DFT results

At the PBEsol level, GaAl2As3 in I-4m2 shows a cell parameter a of 4.016 angstrom, a unit cell dimension c of 17.00 angstrom, a ρ of 4.220 g/cm^3, an average nearest-neighbour interatomic distance of 2.457 angstrom, a min. Al–1NN distance of 2.457 angstrom and a maximum first-shell Al–neighbour separation r_max of 2.459 angstrom.

At the PBEsol level, HfWC in P3m1 shows an E_form of -0.5 eV per atom.

According to rev-vdW-DF2, ZrTiSSe3 in P3m1 (P = 3 GPa) has a V/N of 21 Å3/atom.

According to PBEsol, BaCdF4 in R-3m has a calculated smallest valence-to-conduction band gap at the same k-point of 4.337 eV.

At the PBEsol level, CsSrF3 in Pm-3m shows a ρ of 4.328 g/cm^3, an average nearest-neighbour interatomic distance of 2.566 angstrom, a cell parameter a of 4.740 angstrom and a Sr-site bond length averaged over the 6 nearest neighbours of 2.370 angstrom. In experiments on it, a = 4.75 Å.

At the PBEsol level, LiIn3O2 in R-3m shows an average DOS within approximately ±0.2 eV of the Fermi level of 0.483 states/eV per atom, a C11 of 59.57 GPa, a C12 of 50.25 GPa, a C13 of 47.29 GPa, a C33 of 74.29 GPa and a C44 of 1.00 GPa.

At the PBE level, PbSiGe2 in P3m1 (same cell size and shape as SnSiGe2) shows a calculated band gap Eg of 0.0 eV.

According to PBE+D3(BJ), TaW3Se5Te3 in Pm (remark: doubtful: the average over energy may be far from the value at the Fermi level itself, and can even change the other way) has an average DOS within approximately ±0.4 eV of the Fermi level of 0.294 states/eV per atom.

According to PBE+D3(BJ), NbMo2ReS8 in Imm2 has a cell parameter a of 3.161 angstrom, a b-axis lattice constant of 24.18 angstrom, a unit cell dimension c of 5.476 angstrom, a ρ of 5.773 g/cm^3 and an average nearest-neighbour interatomic distance of 2.399 angstrom.

At the PBE level, Cs2PbSnI6 in P4/m (-3.6% biaxial strain in (001), no Poisson relaxation) shows a calculated smallest valence-to-conduction band gap at the same k-point of 0.432 eV. Experimentally, CsPb0.5Sn0.5I3 (alloy, Pnma) has a band gap of 1.34 eV (film, optical absorption).

At the PBEsol level, B2AlAsSb2 in P3m1 shows an E_form of 0.2 eV per atom.

At the PET-OMat-S (machine-learned potential) level, Pt4Ni2Ge2Si in Amm2 shows a V/N of 15 Å3/atom.

At the PBEsol level, HfNiSi4 in Amm2 (P = 4 GPa) shows a calculated band gap Eg of 0.0 eV.

At the PBEsol level, ZrTa7C8 in I4/mmm (ε_biax = +2.4% in the (001) plane) shows a V/N of 12 Å3/atom.

At the GFN1-xTB (tight binding) level, LiTi2S4 in Fd-3m shows a V/N of 17 Å3/atom.

According to RPBE, CoCuAl2 in Cmme (ε_biax = +1.5% in the (001) plane) has an average DOS within approximately ±0.2 eV of the Fermi level of 0.128 states/eV per atom.